Simulation summary

With r2SCAN meta-GGA, we obtain for Co$_6$AsP$_2$ (Amm2) an average volume per atom of 11.2 Å3/atom.
Calculations on mercuric bromide (HgBr$_2$) (Cmc2$_1$) with r2SCAN+D4 yield a lattice energy (E$_{latt}$) of 81.1 kJ/mol.
Calculations on Co6OF11 (Amm2) with the filling of voids (a learned potential's choice of filling) yield a number of Li atoms inserted per formula unit of 1.
With r2SCAN+U, we obtain for orthorhombic perovskite CrCaO$_3$ a density of 4.44 g/cc and a signed distance to the hull of all other phases (positive above) of 46 meV per atom.
Calculations on SnCaBa (P6$_3$/mmc) with r2SCAN meta-GGA yield an enthalpy of formation of -0.73 eV/atom.
Calculations on CsReP$_2$O$_8$ (P$\bar{3}$) with r2SCAN meta-GGA yield an average volume per atom of 15.8 Å3/atom.
Calculations on TcMnSb (Cm) with r2SCAN meta-GGA yield a magnetic moment per atom of 0.00 Bohr magnetons per atom.
Calculations on bcc iron (Im$\bar{3}$m) with r2SCAN meta-GGA yield a maximum atomic magnetic moment μ$_{max}$ of 2.81 Bohr magnetons, a μ_0M_s of 2.62 T, a magnitude of the spin polarisation of the Fermi-level density of states of 66 % and an energy by which FM order is favored over the best competing order of 141 meV per magnetic atom. In experiments on it, the ordered moment is 2.2 μB (for Fe, polarized neutron diffraction) and the saturation magnetisation is 2.187 T (saturation at 0 K).
With r2SCAN meta-GGA, we obtain for Mn2Ni6H (Fm-3m) a magnetic moment per atom of 1.21 Bohr magnetons per atom.
Calculations on Ni$_4$CuO$_8$ (Cm) with r2SCAN meta-GGA yield a density of 5.76 g/cc, a signed distance to the hull of all other phases (positive above) of 16 meV per atom and a cohesion energy of 4.42 eV/atom.
Calculations on AlEu$_2$F$_7$ (C2/m) with DFT (PBE) yield an average volume per atom of 14.7 Å3/atom.
With the RPA on formation and cohesion (on PBEsol's orbitals), we obtain for PtLaP (P6$_3$/mmc) a ΔE$_f$^RPA of -1.41 eV/atom.
With r2SCAN+rVV10, we obtain for TlInAl2Te4 (I422) a calculated energy band gap of 0.45 eV.
Calculations on MnKO₂ (Pmn2₁) with r2SCAN+U+rVV10 yield a magnetic moment per atom of 0.00 Bohr magnetons per atom.
Calculations on SnBaCs$_2$I$_6$ (P4/mmm) with HSEsol yield an enthalpy of formation of -1.39 eV/atom.
Calculations on PbTi$_3$H$_3$ (Pm$\bar{3}$n) with r2SCAN meta-GGA yield an average volume per atom of 11.3 Å3/atom.
With r2SCAN meta-GGA, we obtain for CaCu2SiS4 (Pmn21) an average volume per atom of 19.9 Å3/atom.
With r2SCAN meta-GGA, we obtain for Mo$_2$BaRb$_2$O$_8$ (R$\bar{3}$m) an average volume per atom of 18.2 Å3/atom.
With r2SCAN+rVV10, we obtain for AlHg$_2$AgS$_4$ (I$\bar{4}$2m) a calculated minimum vertical gap between the valence and conduction bands of 0.91 eV.
Calculations on MnBeSiO$_4$ (Pc) with r2SCAN+U yield an enthalpy of formation of -2.76 eV/atom.
With r2SCAN meta-GGA, we obtain for TiPbSiO$_5$ (Fmmm) a density of 5.24 g/cc, a signed distance to the hull of all other phases (positive above) of 68 meV per atom and a cohesion energy of 5.96 eV/atom.
With r2SCAN+U, we obtain for Cr$_3$Fe$_2$O$_{12}$ (Pbcn) (element: Li) an average binding energy E$_b$ of Li in the voids of the host lattice of 3.36 eV/atom, an average open-circuit voltage (OCV) for Li insertion of 3.36 V, a volumetric strain ΔV/V$_0$ due to filling with Li of -1.8 %, a number of Li atoms inserted per formula unit of 0.25 and an energy above the convex hull of competing phases when fully loaded with lithium of 9 meV per atom.
Calculations on calcium magnesium silicide (CaMgSi) (P6$_3$/mmc) with r2SCAN meta-GGA yield an average volume per atom of 22.9 Å3/atom. When CaMgSi (Pnma) is measured, the volume is 22.68 Å³/atom (100 K, diffraction).
Calculations on diyttrium carbide electride with DFT (PBE) yield a density of 4.56 g/cc, a signed distance to the hull of all other phases (positive above) of -105 meV per atom, a cohesion energy of 5.72 eV/atom and a density of states at the Fermi energy of 0.54 per eV per atom.